Calculated properties

## Sr3Ge2O7 [I4/mmm]
r²SCAN results
electronic permittivity by r2SCAN: 3.92

## (11-20)-oriented rhombohedral Ba2BiTaO6 surface
r2SCAN+rVV10 results
remark: may be polar
surface energy: 1.38 J/m²

## PdAu [I41/amd]
r²SCAN results
calculated band gap: 0.00 eV

## Sr2PtZn3 [Cm]
r²SCAN results
shear modulus: 14 GPa
Young's modulus: 38 GPa

## SrAlTaO5 [C2/c]
G0W0 from r2SCAN results
calculated excess of the least direct gap over the band gap by G0W0, before the exciton: 0.14 eV

## V3Te4Se2 [C2/m]
r2SCAN+rVV10 results
remark: the magnetic order is undecided
largest atomic moment: 1.72 μB
magnetisation: 0.24 T
size of the spin polarisation at Fermi level: 31 %
lead of parallel spins over the best other order: 3 meV per magnetic atom

## UAl4 [Imma]
r²SCAN results
spin polarisation of the current, negative for the minority spin: 0.00 %
lowest plasma frequency of any direction: 2.06 eV
highest plasma frequency of any direction: 3.04 eV
resistivity times mean free path: 31.6 10⁻¹⁶ Ω m²
resistivity times mean free path, along the best axis: 23.6 10⁻¹⁶ Ω m²
resistivity times mean free path, along the worst axis: 46.2 10⁻¹⁶ Ω m²

## fluorite-type PtIn2, spin polarisation off
r²SCAN results
calculated band gap: 0.00 eV

## orthorhombic MgSiN2
HSE results
calculated least direct gap: 6.05 eV
measured: MgSiN2 (Pna21): smallest direct gap 6.35 eV (film, optical transmittance)

## spinel ZnGa2O4
diffusion Monte Carlo on cohesion (with LDA's fixed nodes) results
cohesive energy by diffusion Monte Carlo: 4.78 eV per atom

## A15 Mo3Al [Pm-3n]
r²SCAN results
mean energy of a set of vacancies: 3.38 eV

## Cu4Al4(TeO4)(SO4)7 [Cm], gap: own, wavelength: 589, thickness: 500
r²SCAN results
calculated height of the onset of absorption above the band gap: 0.03 eV
calculated Kane energy of the transition across the least direct gap: 0.02 eV
refractive index at 589 nm: 1.93
birefringence at 589 nm: 0.331

## Hf2GaN [P63/mmc], dilute P solute
r²SCAN results
heat of solution of P: -1.13 eV
heat of solution of P at saturation: 1.11 eV
change of volume by one atom of P: -4.6 Å³

## CuPdO2 [Pmna], (111) surface
RPBE results
adsorption energy of O by RPBE: 2.39 eV
adsorption energy of Cl by RPBE: -0.39 eV
adsorption energy of O less that of Cl by RPBE: 2.78 eV

## CsScS2 [R-3m]
HSE results
calculated band gap: 2.58 eV

## MgZn2S3 [Cmc2_1]
DD-RSH-CAM with spin-orbit coupling results
calculated band gap: 4.63 eV

## (110)-oriented B2 ScRu surface [Pm-3m]
r²SCAN results
work function: 4.13 eV

## Mg7Sn [P-6m2]
r²SCAN results
elongation of the equilibrium shape: 1
flatness of the equilibrium shape: 1.06
share of the equilibrium shape on its main form of face: 38 %
mean surface energy of the equilibrium shape: 0.62 J/m²
formation energy of a 5 nm particle: 0.070 eV per atom
sphericity of the equilibrium shape: 0.92

## Sr3Al3N5 [P-1], (100) surface
r²SCAN results
surface energy: 1.03 J/m²

## Ti3CO [C2/c], (100) surface
r²SCAN results
surface energy: 1.99 J/m²

## La16Bi15AlO48 [R3]
B3LYP results
calculated band gap with spin-orbit coupling: 4.64 eV
density: 6.35 g/cm³
energy above competing phases: 126 meV/atom

## Sr7CdSn8F48 [Fm-3m]
r2SCAN0 results
density: 3.30 g/cm³
energy above competing phases: 11 meV/atom

## CsCdAuS2 [Cmme]
r²SCAN results
bulk modulus: 22 GPa

## GaCrO3 [R-3], neutral O monovacancy (V_O), O-rich growth conditions
r2SCAN+U results
defect formation energy: 5.46 eV

## double perovskite La2MgPtO6
r²SCAN results
density: 7.89 g/cm³
energy above competing phases: -61 meV/atom
cohesive energy: 5.98 eV/atom

## FeCo6Al3 [P2_1/m]
r²SCAN results
shear modulus: 117 GPa
Young's modulus: 292 GPa

## (210)-oriented LiCaP surface [Pnma]
band alignment in G0W0 (on r2SCAN's bands) results
remark: about 1.7 eV more on a face of like energy
barrier for electrons from InP by G0W0 at the most stable face: 2.18 eV

## RbSn3As3 [Pnma]
an optimally tuned hybrid (PBE-based) results
tuned share of exact exchange at short range: 22.5 %
spread of the Wannier function that it's tuned on: 5.97 Å²

## Sc2Si2O7 [P-1], (001) surface
r²SCAN results
adsorption energy of NH3 on a metal or metalloid ion: -1.23 eV

## TlSe-type TlInS2 [I4/mcm]
HSE results
calculated least direct gap: 1.49 eV
measured: TlInS2 (monoclinic layered, C2/c): smallest direct gap 2.28 eV (300 K, optical measurements)

## CrSi [P2_13]
GGA-PBEsol results
bulk modulus: 221 GPa

## Hf2ZnAl3 [R-3m]
r²SCAN results
bulk modulus: 128 GPa